Computed values

YCO [C2/m] by PBEsol → volume 13.8 Å³/atom
L12 Fe3Al by PET-OMat-S (machine-learned potential) → E_f -0.20 eV atom⁻¹ [expt.: Fe3Al (Fm-3m): formation enthalpy -0.202 eV/atom (assessed experimental data)]
UPt [Cmcm], biaxially strained by +1.2% in the (001) plane by PBEsol (remark: doubtful: a label or description may not fit the structure that was computed) → magnetic moment per atom 0.50 μB/atom [expt.: unstrained UPt (CrB type, Cmcm): saturation moment per atom 0.1 μB (approximate, magnetization)]
Sr2CuCrO3S [Pmmn], AFM ↑↓↑↓ by M08-HX → highest spin magnetic moment among all atomic sites 2.865 μB
MgPd5Ga2 [I4/mmm] by PBEsol → electronic DOS in a window of about ±0.2 eV centered on the Fermi energy 0.346 states/eV per atom, VRH shear modulus G 53.95 GPa, modulus of elasticity (Hill average) 145.0 GPa, c11 216.8 GPa, c12 110.8 GPa, c13 137.6 GPa
Hf4Se [Pm-3m] by PBEsol → calculated energy gap 0.00 eV
C4H9N5 [C2/c] by B3PW91 → calculated lowest direct band-gap energy E_dir 7.303 eV
NaRhS2 [R-3m] by DSH → calculated lowest direct band-gap energy E_dir 2.519 eV
ZnV2S6 [C2/m] by optB88-vdW (remark: doubtful: it includes the strain energy of another functional's geometry) → E_f -0.98 eV atom⁻¹
NbPt4S4Se6 [P3m1] by r²SCAN+D3(BJ) → electronic DOS in a window of about ±0.4 eV centered on the Fermi energy 0.212 states/eV per atom
Pb2CdS2Se [Imm2], [001]–[100] shear strain: +2.25% by evGW0@r²SCAN → calculated energy gap 1.15 eV
CsRbNaYCl6 [F-43m] by PET-OMAD-S (machine-learned potential) → volume 29.9 Å³/atom
Hg3PbS2Se2 [Cmm2] by MS2 → E_f -0.16 eV atom⁻¹
CdO [Fm-3m] by r2SCAN → volume 13.0 Å³/atom [expt.: volume 12.94 Å³/atom (diffraction)]
orthorhombic tridymite (SiO2) [C2221], uniaxially strained by +1% along [100] by HSEsol → calculated energy gap 7.33 eV [expt.: unstrained SiO2 (α-quartz, P3121): band gap 8.9 eV]
TaMo6 [Fmmm] by r2SCAN (remark: doubtful) → energy difference ΔE with respect to the I4/mmm phase 36.83 meV/atom